Calculated properties

| compound | space group | system | method | remark | result | observed |
|---|---|---|---|---|---|---|
| TaNbTe5 | Pm | at 8 GPa | DFT-PBE | - | D_calc 7.319 g/cm^3; average nearest-neighbor distance 2.672 Å; min. Ta–1NN distance 2.581 Å; maximum distance from Ta to its first-shell neighbors 2.832 Å; volumetric strain -18.26 % | - |
| monoclinic intermetallic TaW3Ag | Cm | -2% [001] uniaxial strain | DFT-PBEsol | - | V/N 16.1 A^3/atom | - |
| hexagonal TiSiC2 | P63mc | sheared by +2.25% between the [1-100] and [0001] axes | DFT-PBE | - | electron effective mass 0.38 m₀ | - |
| rhombohedral bismuth telluride | R-3m | - | PBE+D3(BJ) | - | V/N 33.4 A^3/atom | volume 33.87 Å³/atom (diffraction) |
| Mo4Ag | Fmmm | - | EAM (force field) | - | bulk elastic modulus 197 GPa | - |
| WMoO5 | C2/m | C2/m order with 86% unlike pairs | DFT-HSE06 | - | computed energy gap 0.00 eV | - |
| trigonal MoTiS3Te | P3m1 | - | PBE+D3(BJ) | doubtful | electron spin polarization in an energy window around EF 30.85 % | - |
| TaWMo2Si8 | I-4m2 | - | PET-OMAD-S (machine-learned potential) | - | lowest Γ-point phonon frequency excluding acoustic modes (imaginary reported as negative) 136.8 cm^-1 | - |
| trigonal lithium thioindate | P3m1 | - | DFT (LDA) | - | bulk elastic modulus 42 GPa | - |
| rhombohedral HfCrNO | R3m | - | DFT-PBEsol | - | D(E) averaged from about 0.2 eV below to about 0.2 eV above EF 0.417 states/eV per atom; mean carrier speed at the Fermi energy 2.547 10⁵ m/s; electron spin polarization in an energy window around EF -95.72 %; largest local spin magnetic moment μ_spin 1.133 Bohr magnetons | - |
| Cu2FeSnSe4 | I-42m | - | DFT-PBEsol | - | net magnetization 0.00 μB/atom | - |
| Ti3O | P312 | -2% biaxial strain in the (0001) plane | DFT-PBEsol | - | cell length a 4.996 Å; length of lattice vector c 14.26 Å; D_calc 5.160 g/cm^3; average nearest-neighbor distance 2.080 Å; min. Ti–1NN distance 2.079 Å; maximum distance from Ti to its first-shell neighbors 2.083 Å | unstrained Ti3O (P312): a = 5.142, c = 14.308 Å (cell quoted from ICSD entry 36055) |
| Sb2SSeI2 | - | 2D slab, ε_biax = -3% in plane | HSE06@PBE | - | conduction band minimum below the vacuum level 4.04 eV | - |
| Bi2TiFeO6 | Amm2 | - | MACE-MPA-0 (machine-learned potential) | - | lowest Γ-point phonon frequency excluding acoustic modes (imaginary reported as negative) 53.51 cm^-1 | - |
| In4Se3S | P3m1 | +2.4% biaxial strain in the (0001) plane | PBE+D3(BJ) | - | E(ε) − E(0) 7.150 meV per atom; direction-averaged in-plane stress σip (positive for tension) 1.571 GPa | - |
| tetragonal tungsten molybdenum oxide (WMoO6) | P4mm | (001)-plane biaxial strain: +1% | DFT-PBEsol | - | E(ε) − E(0) 3.565 meV per atom; direction-averaged in-plane stress σip (positive for tension) 4.345 GPa | - |
| orthorhombic manganese telluride | Cmcm | - | DFT-PBEsol | - | V/N 21.2 A^3/atom | MnTe (P63/mmc): volume 25.20 Å³/atom (diffraction) |
| hexagonal indium lead silicide (InPbSi) | P63/mmc | - | DFT (LDA) | doubtful: it includes the strain energy of another functional's geometry | formation energy 0.35 eV atom⁻¹ | - |
| ZrO2 | Pca21 | -1% biaxial strain in the (001) plane | DFT-PBEsol | - | lowest Γ-point phonon frequency excluding acoustic modes (imaginary reported as negative) 125.2 cm^-1; average high-frequency dielectric constant 5.524; polarization-averaged long-wavelength refractive index 2.350 | unstrained ZrO2 (phase not stated): electronic permittivity 4.8 (refractive index squared), refractive index 2.13 |
| tetragonal silver lithium copper sulfide (AgLiCuS2) | I-4m2 | - | DFT-PBEsol | - | V/N 15.6 A^3/atom | - |
| chalcopyrite AgInS2 | I-42d | +3% biaxial strain in the (110) plane | DFT-PBEsol | - | E(ε) − E(0) 11.28 meV per atom; direction-averaged in-plane stress σip (positive for tension) 2.653 GPa | - |
| hexagonal AlB2As3 | P-6m2 | under 4 GPa pressure | optB88-vdW | - | D(E) averaged from about 0.4 eV below to about 0.4 eV above EF 0.262 states/eV per atom | - |
| mu-Nb6Co7 | - | (0001)-plane biaxial strain: +3% | DFT (LDA) | - | net magnetization 0.10 μB/atom | - |
| cubic perovskite BTO | - | (110)-plane biaxial strain: +1.5% | rigid-ion Morse (force field) | - | E(ε) − E(0) 6.046 meV per atom; direction-averaged in-plane stress σip (positive for tension) 4.920 GPa | - |
| hcp Ir | P63/mmc | +3% biaxial strain in the (11-20) plane | DFT-PBE | doubtful | mean carrier speed at the Fermi energy 4.940 10⁵ m/s | - |
| rhombohedral magnesium zinc oxide (MgZn5O6) | R3 | - | DFT-PBEsol | - | V/N 11.9 A^3/atom | - |
| monoclinic niobium selenide (Nb2Se3) | P21/m | +1.2% [100] uniaxial strain | PET-OMAD-S (machine-learned potential) | - | E(ε) − E(0) 0.777 meV per atom; σ_uniaxial (tensile > 0) 1.050 GPa | - |
| InBCO | - | sheet | DFT-HSE06 | - | computed minimum direct band gap 2.014 eV | - |
| trigonal HfZrSSe3 | P3m1 | - | PET-OMAD-S+D3(BJ) (machine-learned potential) | without LO-TO splitting | maximum zone-center phonon frequency (no LO-TO splitting) 328 cm^-1 | - |
| monoclinic Si8C3Ge5 | Cm | (001)-plane biaxial strain: -1.2% | GFN1-xTB (tight binding) | - | D(E) averaged from about 0.4 eV below to about 0.4 eV above EF 0.202 states/eV per atom; E(ε) − E(0) 3.308 meV per atom; direction-averaged in-plane stress σip (positive for tension) -2.407 GPa | - |
| hexagonal LiO | P63/mmc | +0.5% uniaxial strain along [11-20] | DFT-PBEsol | - | ε(0) 9.1 | - |
| monoclinic NaVP2S7 | C2 | - | DFT-HSE06 | - | largest local spin magnetic moment μ_spin 1.894 Bohr magnetons | - |